Cu3AsS4 in Pmc21
functional: DFT-r2SCAN
volume: 18.2 Å³/atom
experiment: Cu3AsS4 (Pmn21): volume 18.37 Å³/atom (diffraction)